{"formula": "C4H4O2", "sg": "P2_1", "case": "+1% isotropic strain within the (001) plane", "xc": "GW (G0W0@PBEsol)", "calculated band gap [eV]": 6.8}
{"formula": "Mo1 S1 Sc2", "sg": "R-3m", "xc": "r2SCAN+SOC", "calculated band gap [eV]": 0.0}
{"formula": "FeCoPdNi", "sg": "P2/m", "case": "+1% biaxial strain in the (001) plane, other dimensions held", "xc": "WC", "calculated band gap [eV]": 0.0}
{"formula": "Cr1 F6 Zn1", "sg": "R-3", "xc": "HSE", "calculated band gap [eV]": 3.2}
{"formula": "Hf1 S2 Se2 V1", "sg": "P-3m1", "case": "fixed HfTaS2Se2 cell", "xc": "HSE", "remark": "doubtful", "calculated band gap [eV]": 0.4}
{"formula": "C1 Nb6", "sg": "P-31m", "case": "fixed Zr6C cell", "xc": "HSE", "calculated band gap [eV]": 0.0}
{"formula": "Cd1 Mg3 O4", "sg": "R-3m", "xc": "WC", "calculated band gap [eV]": 2.3}
{"formula": "Sc2SbSe", "sg": "R-3m", "xc": "HSE", "calculated band gap [eV]": 0.0}
{"formula": "Al1 Cu1 S1 Te1", "sg": "Pmm2", "xc": "B1WC", "calculated band gap [eV]": 1.2}
{"formula": "O5 Se1 Ti1", "sg": "C2/c", "xc": "OFR2", "calculated band gap [eV]": 2.4}
{"formula": "F4 Nb3 O8 V1", "sg": "Pmm2", "xc": "GW (G0W0@r2SCAN)", "calculated band gap [eV]": 3.4}
{"formula": "C5 Nb2 Ta2", "sg": "Cm", "xc": "optB88-vdW", "calculated band gap [eV]": 0.0}
{"formula": "Hg4 Mg1 S3 Se2", "sg": "R3m", "xc": "HSE", "calculated band gap [eV]": 0.3}
{"formula": "Ga7 In1 Se5 Te3", "sg": "P3m1", "xc": "HSE06+D3", "calculated band gap [eV]": 1.0}
{"formula": "Pb1 Sn1 Te2", "sg": "Amm2", "xc": "HSE", "calculated band gap [eV]": 0.5}
{"formula": "Br5 N2 P1", "sg": "P1", "xc": "DD-RSH-CAM", "calculated band gap [eV]": 3.5}
{"formula": "Ag4 Sn1", "sg": "C2/m", "xc": "HSE", "calculated band gap [eV]": 0.0}
{"formula": "Cl6 Ga1 Lu1", "sg": "C2", "case": "fixed InGaCl6 cell", "xc": "HSE06+D3", "calculated band gap [eV]": 5.1}
{"formula": "La2CuO4", "sg": "Cmce", "case": "+2.25% shear strain between [001] and [100]", "xc": "r²SCAN", "calculated band gap [eV]": 0.0}
{"formula": "Nb1 O10 Ta3", "sg": "P1", "case": "uniaxial strain ∥ [100]: +3%", "xc": "GW (G0W0@PBEsol)", "calculated band gap [eV]": 4.4}
{"formula": "stannite Cu2CdSiTe4", "sg": "I-42m", "xc": "LDA", "calculated band gap [eV]": 0.3}
{"formula": "Pt2 S3 Se3 Ti1", "sg": "P3m1", "xc": "HSE06+D3", "calculated band gap [eV]": 0.8}
{"formula": "Sn1 Sr3 Te4", "sg": "Pmm2", "xc": "HLE17", "calculated band gap [eV]": 1.4}
{"formula": "L12 FePd3", "sg": "Pm-3m", "xc": "HSEsol", "calculated band gap [eV]": 0.0, "experimental value": "band gap 0 eV (a metal, no gap)"}
{"formula": "Ge1 Pt1 Zn2", "sg": "P6_3/mmc", "xc": "r²SCAN", "calculated band gap [eV]": 0.0}
{"formula": "C4 N5 S3", "sg": "P-1", "case": "at p = 4 GPa", "xc": "rVV10", "calculated band gap [eV]": 0.0}
{"formula": "Cd2 Pb2 S5 Sn1", "sg": "I4mm", "case": "+1% (110) biaxial strain, out-of-plane dimension fixed", "xc": "r²SCAN", "calculated band gap [eV]": 0.4}
{"formula": "Cu2ZnGaTe4", "sg": "C2", "xc": "HSE", "calculated band gap [eV]": 0.0}
{"formula": "Ge5 Se3 Sn2 Te4", "sg": "Cm", "case": "+3% isotropic strain within the (100) plane", "xc": "evGW@r2SCAN", "calculated band gap [eV]": 0.3}
{"formula": "Cd1 S1 Se1 Zn1", "sg": "P6_3mc", "case": "fixed MgZnSSe cell", "xc": "HSE", "calculated band gap [eV]": 2.5, "experimental value": "Cd0.5Zn0.5S0.5Se0.5 (wurtzite, P63mc): band gap 2.45 eV (film, 300 K, optical transmission)"}
{"formula": "Al8 Co1 Ir1 Pt4", "sg": "C2/m", "case": "-2.4% (010) biaxial strain, out-of-plane dimension fixed", "xc": "HSE", "calculated band gap [eV]": 0.0}
{"formula": "Li1 O6 Ti2 Y1", "sg": "R3", "case": "uniaxial strain ∥ [11-20]: +1%", "xc": "GGA-PBEsol", "calculated band gap [eV]": 3.1}